First-principles data

Task: estimate the PET-OMat-S (machine-learned potential) result for tetragonal Ru2CoNiSi8 (P4mm, #99).
Answer: elastic constant C44 68.31 GPa

Q: What does PBE give for HfZrGe2O8 (I-4m2) (-4.5% biaxial strain in the (001) plane)?
A: The theoretical band gap is 4.29 eV.

Task: estimate the PBE+D3 result for cubic perovskite cesium calcium chloride.
Answer: shear modulus (Hill average) 16.62 GPa, Young's modulus (Hill average) 41.71 GPa, elastic constant C11 58.61 GPa, elastic constant C12 13.28 GPa and elastic constant C44 13.48 GPa

Q: What does PBEsol give for CaMnFeBi2 (I-4m2)?
A: The volume is 22.2 Å³ per atom.

Task: estimate the PBEsol result for PtRhCo2 (P2/m).
Answer: density 13.26 g/cm³, mean distance to the nearest neighbour 2.450 Å, lattice constant a 2.601 Å, lattice constant b 4.318 Å, lattice constant c 4.637 Å and β of the conventional cell 91.23 °

Task: estimate the PBEsol result for tetragonal chromium tantalate (I41md, #109) (+2.4% biaxial strain in the (110) plane) (remark: doubtful).
Answer: mean electron effective mass 1.65 electron masses

Task: estimate the PBE result for cubic CdAgZn2 (Fm-3m, #225) (on the lattice of MgAgZn2).
Answer: theoretical band gap 0.00 eV

Q: What does PBEsol give for L21 Rh2CuSn (+2.4% biaxial strain in the (001) plane) (remark: without LO-TO splitting)?
A: The highest zone-center phonon frequency is 205 cm⁻¹.

Task: estimate the RPBE result for rhombohedral KAgBrI (R3m, #160).
Answer: theoretical smallest direct gap 2.418 eV

Task: estimate the PBEsol result for rhombohedral Sc2AlBiO6 (R3, #146) (on the lattice of Sc2TiBiO6).
Answer: mean distance to the nearest neighbour 2.034 Å and mean distance from the Al site to its 6 nearest neighbours 1.987 Å

Q: What does MACE-MPA-0 (machine-learned potential) give for Nb2CP (P63/mmc)?
A: The lowest optical phonon at the zone centre (negative if imaginary) is 101.8 cm⁻¹.

Q: What does PBE give for orthorhombic Cd4ZnTe5 (Imm2, #44) (-4.5% biaxial strain in the (001) plane)?
A: The volume is 33.5 Å³ per atom.

Task: estimate the mBJ result for beta-lithium gallium oxide (+0.5% biaxial strain in the (010) plane).
Answer: hole mass (harmonic mean over directions) 1.614 m_e

Task: estimate the PBEsol result for tetragonal TaNbC2 (P4/mmm, #123) (-1.5% biaxial strain in the (110) plane).
Answer: lattice constant a 3.126 Å, lattice constant c 4.375 Å, density 11.57 g/cm³, mean distance to the nearest neighbour 2.188 Å, shortest distance from C to its first shell of neighbours 2.188 Å and longest distance from C to its first shell of neighbours 2.232 Å

Q: What does MACE-MPA-0 (machine-learned potential) give for orthorhombic YCuS2O8 (Amm2, #38) (remark: doubtful: it relaxed to a cell whose proportions differ from the given one's by over 8%)?
A: The formation energy is -1.87 eV per atom.

Task: estimate the SevenNet-0 (machine-learned potential) result for tetragonal ErCoMnSi2 (I-4m2, #119) (remark: not the ground state).
Answer: elastic constant C44 58.87 GPa

Task: estimate the PBE result for BaCaTi2O6 (P4/mmm) (on the lattice of BaSrTi2O6).
Answer: theoretical band gap 1.85 eV

Q: What does MACE-MPA-0+D3(BJ) (machine-learned potential) give for monoclinic ZnSn5O6 (Cm, #8)?
A: The bulk modulus is 46 GPa.

Task: estimate the r2SCAN result for rhombohedral InBSb2 (R3m, #160) (at 1.5 GPa).
Answer: volume 25.6 Å³ per atom

Q: What does PET-OMat-S (machine-learned potential) give for monoclinic Ta2Nb2AsP3 (C2, #5)?
A: The volume is 16.5 Å³ per atom.

Task: estimate the PBE result for WSnC2 (P3m1).
Answer: volume 14.8 Å³ per atom

Task: estimate the PBE result for hexagonal diamond Si (P63/mmc).
Answer: theoretical band gap 0.45 eV
Experimentally, Si (P63/mmc) has a band gap of 1.2 eV (4-layer polytype, optical transmission).

Q: What does LDA give for orthorhombic HfTiC2 (Cmmm, #65)?
A: The density of states within about 0.2 eV of the Fermi level is 0.249 states/eV per atom.

Task: estimate the MEAM (force field) result for monoclinic Fe6Co (C2/m, #12).
Answer: bulk modulus 185 GPa